DFT results

CaSc$_2$Se$_4$ [P2/m] by r2SCAN+rVV10 → net magnetic moment μ 0.00 μB/atom
Fe$_5$Co$_2$ [R$\bar{3}$m] by PBEsol → mean spin polarisation of the phonon-limited current 81 %, max. current spin polarization P$_{max}$ over all directions (e–ph scattering only) 83 %, magnitude of the mean phonon-limited current spin polarization 81 %, electron-phonon resistivity at 300 K along the direction of highest conductivity 2.95 μΩ·cm
tetragonal AIS by r2SCAN+rVV10 → density 4.91 g cm⁻³, formation energy ΔE$_{cp}$ relative to the most competing phases -10 meV per atom, cohesion energy 3.55 eV per atom [experimental value: density 5 g/cm³ (chalcopyrite, X-ray)]
silicon dioxide (SiO$_2$) [Immm], (011) slab by r²SCAN (remark: may be polar) → surface energy per unit area 0.77 J m⁻² [experimental value: SiO2 (amorphous): mean surface energy 0.26 J/m² (296 K, total surface energy (enthalpy), heat of solution)]
ZrTi$_3$ [Pmmn], (111) slab by r²SCAN → work function Φ 3.60 eV
CaCd$_7$Te$_{16}$ [R$\bar{3}$] by HSE06 → computed band-gap energy 1.23 eV
Cu$_4$Zn$_3$As$_2$ [I4/mmm] by r2SCAN+D4 → net magnetic moment μ 0.00 μB/atom
Cu$_{10}$Sn$_3$ [P6$_3$/m] by a learned potential, at 300 K with vibrations, on a structure that the potential relaxed and DFT didn't → vibrationally corrected equilibrium volume at 300 K (machine learning interatomic potential) 14.10 Å³ per atom [experimental value: volume 14.02 Å³/atom (diffraction)]